Simulation summary

compound  space group  system  theory  remark  result  measured
hawleyite (cadmium monosulfide)  -  -  HSE06  -  calculated lowest direct bandgap 1.872 eV  band gap = 2.4 eV (sphalerite)
zinc germanium dinitride  R3̄m, rhombohedral  -  PBE0@PBE  -  calculated VBM–CBM gap 2.53 eV  ZnGeN2 (Pna21): band gap = 3.2 eV
GaAl₂P₂Sb  I4̄m2, tetragonal  -  HSE06@PBE  -  calculated lowest direct bandgap 1.736 eV  -
NbVN2  P-6m2  -  PET-OMAD-S (machine-learned potential)  -  bulk modulus K 305 GPa  -
LiAlGe  F-43m  -  vdW-DF-cx  -  heat of formation -0.31 eV atom⁻¹  -
BeZnS₂  P4̄m2, tetragonal  +1% [100] uniaxial strain  GW (G₀W₀@PBE)  -  calculated lowest direct bandgap 4.359 eV  -
cubic zinc telluride  -  -1.2% biaxial strain parallel to (001)  revPBE+D3(BJ)  -  directionally averaged hole effective mass (harmonic mean) 0.202 m_0; E_strained − E_unstrained 1.542 meV per atom; mean biaxial stress (tension positive) -0.755 GPa  unstrained ZnTe (zincblende, F-43m): hole mass = 0.65 m_e (300 K)
antiperovskite Ca₃NSb  -  -1.6% [001] uniaxial strain  PBEsol  -  bulk modulus K 65 GPa  -
Ca4SO3  Pm-3m  -  PBE  -  calculated VBM–CBM gap 2.87 eV  -
RbKTe  F-43m  -  rSCAN  -  VRH shear modulus G 5.90 GPa; Young's modulus (Voigt–Reuss–Hill average) 15.41 GPa; highest phonon frequency at q = 0 for the cell used in the calculation 95.66 cm⁻¹; VRH Poisson's ratio 0.305; longitudinal wave velocity of the polycrystalline aggregate 2.714 km s⁻¹; polycrystalline transverse sound velocity 1.438 km s⁻¹  -
Al₃N₂P  P3m1, trigonal  at the lattice parameters of Ga₃N₂P  PBE  -  DOS near E_F (about ±0.2 eV) 0.073 states/eV per atom  -
TiCoCu₂  P4mm, tetragonal  -  PBEsol  -  ⟨v_F⟩ 2.870 10⁵ m/s; isotropically averaged Drude plasma energy 3.528 eV; ω_p (basal plane) 4.067 eV; intraband plasma frequency ω_p (E ∥ c) 2.065 eV; product of resistivity and electron mean free path, averaged over directions 14.94 10⁻¹⁶ Ω m²; resistivity–mean free path product in the basal plane 11.22 10⁻¹⁶ Ω m²  -
antifluorite dirubidium sulfide  -  +2.4% (110) biaxial strain, out-of-plane dimension fixed  HSE06  -  calculated lowest direct bandgap 3.252 eV  -
TaNb₂CN₂  P6̄m2, hexagonal  -  r2SCAN  -  cell volume per atom 11.0 Å^3/atom  -
lithium aluminide  Fd3̄m, cubic  at the lattice parameters of LiZn  PBEsol  -  bulk modulus K 80 GPa  -
PtAl  I4₁/amd, tetragonal  at the lattice parameters of PtCu  PBE+SOC  -  DOS near E_F (about ±0.2 eV) 0.235 states/eV per atom; ⟨v_F⟩ 8.447 10⁵ m/s  -
diiridium phosphide  Fm3̄m, cubic  -  r2SCAN  -  electrical resistivity at 300 K 3.8 uOhm cm  -
monoclinic hafnium(IV) oxide  -  -  PBEsol  -  unit cell dimension a 5.078 angstrom; b-axis length 5.157 angstrom; lattice parameter c 5.246 angstrom; ρ 10.32 g/cc; average nearest-neighbour interatomic distance 2.065 angstrom; conventional unit cell angle β 99.65 °  a = 5.116, b = 5.172, c = 5.295 Å (on the paper's own axes), density = 10.108 g/cm³ (monoclinic, baddeleyite type, 298 K, X-ray density)
SrSn₂Sb₂  P3̄m1, trigonal  at the lattice parameters of SrZn₂Sb₂  PBE+D3(BJ)  -  DOS near E_F (about ±0.2 eV) 0.385 states/eV per atom  -
chalcopyrite-type NaPN₂  -  -  r2SCAN  doubtful: it includes the strain energy of another functional's geometry  heat of formation -0.75 eV atom⁻¹  -
Pb₂HgTe₃  P3̄m1, trigonal  -  PET-OMat-S (machine-learned potential)  -  elastic constant C11 40.64 GPa; elastic constant C12 45.09 GPa; elastic constant C13 32.08 GPa; elastic constant C33 51.39 GPa; elastic constant C44 -8.37 GPa  -
IrAgCu₂  I4̄m2, tetragonal  -  r2SCAN  -  heat of formation 0.32 eV atom⁻¹  -
ZrNb₂C₃  P3̄m1, trigonal  -  LDA  -  DOS near E_F (about ±0.2 eV) 0.315 states/eV per atom  -
tetragonal barium iron arsenide  -  -  SCAN  -  DOS near E_F (about ±0.2 eV) 0.581 states/eV per atom  -